Computed values

Q: What does r2SCAN give for tetragonal RuMoBaAs2 (I-4m2)?
A: The crystal density is 7.286 g cm⁻³, the average nearest-neighbor distance is 2.684 Å, the lattice constant a is 4.053 Å, the lattice constant c is 13.43 Å and the avg. NN distance at the Mo site (8 neighbors) is 2.680 Å.

Q: What does MS1 give for tetragonal Al3Cu2Ru (P4/mmm)?
A: The V/N is 13 Å3/atom.

Task: estimate the GW (G₀W₀@HSE06) result for rhombohedral Bi3SbSe2Te4 (R3m).
Answer: theoretical E_g^dir 0.907 eV

Task: estimate the HSE06 result for orthorhombic Sr2GeSe4 (Ama2).
Answer: theoretical E_g^dir 2.750 eV
As measured, Sr2GeSe4 (Ama2) has a band gap of 2.0 eV (optical).

Task: estimate the vdW-DF-cx result for hexagonal Ga3AlAg6La2 (P-6m2).
Answer: enthalpy of formation -0.3 eV/atom

Q: What does HISS give for tetragonal ReV7 (I4/mmm)?
A: The theoretical VBM–CBM gap is 0.0 eV.

Q: What does PBEsol give for tetragonal Sn2CuCo (I-4m2)?
A: The enthalpy of formation is 0.2 eV/atom.

Task: estimate the r2SCAN result for tetragonal CsFr2H3 (I4/mmm).
Answer: static dielectric constant κ 10

Q: What does r2SCAN give for Co3IrNi (Cm)?
A: The V/N is 12 Å3/atom.

Task: estimate the HSE06 result for zinc-blende CdSe (F-43m) (+2% uniaxial strain along [110]).
Answer: theoretical E_g^dir 1.442 eV
When unstrained CdSe (sphalerite, F-43m) is measured, the band gap is 1.7 eV (300 K, direct).

Q: What does r2SCAN give for Ba2CuAgO8 (P1)?
A: The maximum zone-centre vibrational frequency of the computational cell is 1210 cm^-1 and the E_mix (ref. BaCuO4 and BaAgO4, both P-1) is 4.974 meV per atom.

Q: What does PBEsol give for In2At3 (I41/amd)?
A: The V/N is 38 Å3/atom.